We ran r2SCAN+rVV10 on a random alloy of As2S1.125Se1.875 [P21/c] and found that its cell volume per atom is 25 Å^3/atom.
We ran DFT (r2SCAN) on a random alloy of Y0.1Sc0.9VO4 [I41/a] and found that its cell volume per atom is 11 Å^3/atom.
When BaMo2(PO4)3 [R-3c] is calculated with DFT (r2SCAN), the cell volume per atom is 14 Å^3/atom. Experiment gives BaMo2(PO4)3 (R-3c) a volume of 13.52 Å³/atom (diffraction).
We ran r2SCAN+rVV10 on a random substitutional alloy of CuAlS₁.₂₅Te₀.₇₅ [I4̄2d] and found that its cell volume per atom is 21 Å^3/atom.